Task: estimate the SevenNet-l3i5 (machine-learned potential) result for ε-iron monosilicide ((001) plane strained biaxially by +1.6%).
Answer: strain energy 3.556 meV per atom and average in-plane stress (σ<sub>xx</sub> + σ<sub>yy</sub>)/2 (tensile > 0) 3.211 GPa

Q: What does DFT-PBE give for orthorhombic RuC<sub>2</sub> (Immm, No. 71) (at the lattice parameters of RuB<sub>2</sub>)?
A: The mean nearest-neighbour (NN) spacing is 1.649 Å and the mean distance d<sub>avg</sub> of the 3 nearest atoms from the C site is 1.896 Å.

Q: What does DFT-PBEsol give for monoclinic Co<sub>3</sub>IrGeSi<sub>3</sub> (Pm, No. 6)?
A: The mass density is 8.861 g/cm³, the mean nearest-neighbour (NN) spacing is 2.300 Å, the cell parameter a is 5.388 Å, the unit-cell parameter b is 2.998 Å, the unit-cell parameter c is 6.102 Å and the β (conventional cell) is 90.57 °.

Task: estimate the SevenNet-0+D3(BJ) (machine-learned potential) result for orthorhombic AlInCu<sub>2</sub>O<sub>4</sub> (Imm2, No. 44) (remark: without LO-TO splitting).
Answer: highest Γ-point phonon frequency 743 cm^-1

Measurements on unstrained CrN (Fm-3m) find a volume of 8.92 Å³/atom (diffraction).
Task: estimate the DFT-PBE result for cubic chromium nitride (uniaxial [111] strain of -2%) (remark: not the ground state).
Answer: V/N 8.9 A^3/atom

Task: estimate the PET-MAD-S 1.6 (machine-learned potential) result for orthorhombic GeSi<sub>5</sub> (Imm2, No. 44) (at a pressure of 2 GPa).
Answer: V/N 20.1 A^3/atom

Task: estimate the DFT-PBEsol result for trigonal Sn<sub>2</sub>GeSeTe<sub>2</sub> (P-3m1, No. 164) ((0001) plane strained biaxially by -1.6%).
Answer: V/N 27.2 A^3/atom

Q: What does MACE-MPA-0 (machine-learned potential) give for rhombohedral IrRu<sub>5</sub> (R32, No. 155) (remark: without LO-TO splitting)?
A: The highest Γ-point phonon frequency is 213 cm^-1.

Q: What does MACE-MPA-0 (machine-learned potential) give for orthorhombic Ni<sub>5</sub>PdGeSi<sub>5</sub> (Pmm2, No. 25) (remark: doubtful)?
A: The wavenumber of the lowest-lying optical phonon at the Brillouin zone centre (negative if imaginary) is 67.07 cm^-1.

Task: estimate the DFT-r2SCAN result for tetragonal CdSnSe<sub>2</sub> (P4/mmm, No. 123).
Answer: electronic density of states near the Fermi level (within about 0.2 eV) 0.169 states/eV per atom and avg. Fermi velocity v<sub>F</sub> 7.413 10⁵ m/s

Q: What does DFT-PBEsol give for AuAg3 (P-6m2)?
A: The ΔH<sub>f</sub> is -0.02 eV/atom.

Task: estimate the vdW-DF-cx result for hexagonal CrMoTe<sub>4</sub> (P-6m2, No. 187) (+1.5% [11-20]/[1-100] shear strain).
Answer: net spin moment 0.34 Bohr magnetons per atom

Task: estimate the DFT-PBE result for ScIn4AlN6 (Cm) (+1% uniaxial strain along [100]).
Answer: V/N 14.9 A^3/atom

Task: estimate the DFT-PBE result for Ba2InReO6 (Fm-3m).
Answer: ΔH<sub>f</sub> -2.10 eV/atom

Q: What does GFN1-xTB (tight binding) give for trigonal MoWSSe<sub>3</sub> (P3m1, No. 156) (under biaxial strain of +3% in the (0001) plane, other dimensions fixed) (remark: doubtful: the gap is so narrow that the bands may be inverted)?
A: The conduction-band effective mass is 1.13 m0.

Task: estimate the DFT-r2SCAN result for tetragonal gallium bismuthide (P4/nmm, No. 129).
Answer: electronic density of states near the Fermi level (within about 0.4 eV) 0.301 states/eV per atom

Task: estimate the r2SCAN+rVV10 result for tetragonal Sn<sub>3</sub>ZnO<sub>4</sub> (P4mm, No. 99) (remark: doubtful).
Answer: m<sub>h</sub>* (harmonic average over directions) 0.823 m0

Task: estimate the PET-MAD-S 1.6+D3(BJ) (machine-learned potential) result for orthorhombic Mo<sub>2</sub>Se<sub>3</sub>Te (Imm2, No. 44).
Answer: wavenumber of the lowest-lying optical phonon at the Brillouin zone centre (negative if imaginary) 25.00 cm^-1

Task: estimate the DFT-PBEsol result for Ga3AlN4 (Pm).
Answer: distance from aluminum to the closest atom in its first coordination shell 1.895 Å and largest Al–ligand distance in the first coordination shell 1.903 Å

Q: What does SevenNet-l3i5 (machine-learned potential) give for rhombohedral cesium lead chloride (R3m, No. 160) ((0001) plane strained biaxially by -0.5%) (remark: doubtful)?
A: The strain energy is 0.143 meV per atom and the average in-plane stress (σ<sub>xx</sub> + σ<sub>yy</sub>)/2 (tensile > 0) is -0.122 GPa.

Task: estimate the DFT-PBEsol result for BaCaZr₂O₆ (Imm2) (in the unit cell of BaCaTi₂O₆) (remark: doubtful).
Answer: m<sub>h</sub>* (harmonic average over directions) 1.091 m0

Q: What does DFT (LDA) give for monoclinic NiPdGe<sub>2</sub> (P2<sub>1</sub>/m, No. 11) (at the lattice parameters of PdNiSi<sub>2</sub>)?
A: The electronic density of states near the Fermi level (within about 0.2 eV) is 0.296 states/eV per atom.

Task: estimate the MACE-MPA-0 (machine-learned potential) result for hexagonal GaInSc<sub>2</sub>Se<sub>6</sub> (P-6m2, No. 187).
Answer: V/N 26.2 A^3/atom

Q: What does DFT-PBE give for monoclinic SnGeSi<sub>4</sub>O<sub>12</sub> (C2, No. 5) ((001) plane strained biaxially by -1%)?
A: The cell parameter a is 14.27 Å, the unit-cell parameter b is 4.931 Å, the unit-cell parameter c is 9.100 Å, the mass density is 3.274 g/cm³, the mean nearest-neighbour (NN) spacing is 1.656 Å and the distance from silicon to the closest atom in its first coordination shell is 1.625 Å.